Calculated properties

Formula & Symmetry & System & Theory & Calculated E$_{gap}$ [eV] & experiment \\
\hline
MoCrRe$_2$O$_{12}$ & No. 139 & - & PBEsol & 0.00 & - \\
alpha-zirconium monosilicide (010) surface & No. 62 & 3.8 Å thick & r2SCAN & 0.00 & bulk ZrSi (B27, Pnma): band gap = 0 eV (metallic, no gap) \\
wurtzite AlN & P63mc & (10-10) surface, 13.6 Å film & HSE06@PBE & 4.02 & bulk AlN (wurtzite, P63mc): band gap = 6.2 eV (298 K) \\
CoNiSi2 & P21 & (001) surface, 17.9 Å film & PBE & 0.00 & - \\
ilmenite-type magnesium metagermanate & No. 148 & - & GW (G₀W₀@PBE) & 6.64 & MgGeO3 (Pbca): optical gap = 5.68 eV (polycrystal, 295 K, diffuse reflectance) \\
BiSbSe2Te & R3m & sheet, 2 layers & HSE06@PBE & 0.68 & bulk BiSbSe2Te (alloy, R-3m): band gap = 0.26 eV (5 K, onset of infrared transmittance) \\
GaCsS$_2$-mC16 & - & - & PBEsol+D3 & 2.97 & - \\
BiAsSe2Te & R3m & - & PBE+D3(BJ) & 0.42 & - \\
beta-InSe & P63/mmc & sheet, 1 layer & r2SCAN & 2.11 & InSe (P63/mmc): band gap = 1.34 eV (as the energy of the lowest free exciton, at 17 K, by optical absorption, on a single crystal) \\
PtIrSi$_2$ & - & (100) film, thickness: approx. 7 Å, indexing: ordered cell & HSE06 & 0.00 & - \\
Al$_2$BAs$_3$ (11$\bar{2}$0) surface & No. 156 & 7.6 Å thick & HSE06@PBE & 1.47 & - \\
TiSi$_2$ (titanium disilicide) & - & (001) film, ~11 Å thick, outermost Ti replaced by V & PBEsol & 0.00 & - \\
CrGeTe$_2$ (001) surface & No. 58 & 8.1 Å thick & HSE06 & 0.00 & - \\
IrMo (10$\bar{1}$0) surface & No. 166 & 5.5 Å thick & PBEsol & 0.00 & bulk IrMo (Pmma): band gap = 0 eV (a metal, no gap) \\
Cs3SbAsI9 & P3m1 & - & PBE & 1.56 & - \\
Al$_2$O$_3$ (alumina) & - & (0001) film, ~13 Å thick, outermost Al replaced by In & HSE06@PBE & 3.61 & - \\
B$_3$As$_2$Sb (11$\bar{2}$0) surface & No. 156 & 5.2 Å thick & PBEsol & 0.00 & - \\
Al$_2$AsSb (11$\bar{2}$0) surface & No. 156 & 6.3 Å thick & HSE06 & 1.26 & - \\
SnSi$_5$ (010) surface & No. 44 & 5.9 Å film with H-terminated surfaces & HSE06@PBE & 1.80 & - \\
Zr$_3$HfO$_8$ & No. 121 & - & PBE0 & 6.57 & - \\
hexagonal close-packed cadmium (10$\bar{1}$1) surface & - & 7.1 Å thick & PBE & 0.00 & bulk Cd (P63/mmc): band gap = 0 eV (a metal, no gap) \\
SnSO$_4$ (stannous sulfate) & - & sheet & PBE0@PBE & 6.28 & - \\
GeSnO2 & Cm & - & mBJ & 0.81 & - \\
SnO2 & P3121 & (0001) surface, 6.4 Å film & HSE06@PBE & 2.90 & bulk SnO2 (rutile, P42/mnm): band gap = 3.7 eV \\
TiHf$_2$S$_6$ & No. 12 & sheet, 2-layer slab & WC & 0.45 & - \\
P-gold(I) bromide & - & sheet, 2-layer slab & PBE+D3 & 1.87 & - \\
Pt$_4$Ir (001) surface & No. 87 & 3.9 Å thick & PBEsol & 0.00 & - \\
TiNbRu2 & P4/mmm & (110) surface, 8.6 Å film & r2SCAN & 0.00 & - \\
CdPbS$_2$ (11$\bar{2}$0) surface & No. 166 & 4.0 Å thick & HSE06@PBE & 2.79 & - \\
SnGe & P3m1 & (11-20) surface, 6.5 Å film, hydrogen-capped & r2SCAN & 1.11 & - \\
pyrite-type palladium diarsenide (001) surface & - & 12.0 Å thick & optB88-vdW & 0.00 & - \\
Al$_2$NiRu (110) surface & No. 123 & 12.6 Å thick & r2SCAN & 0.00 & - \\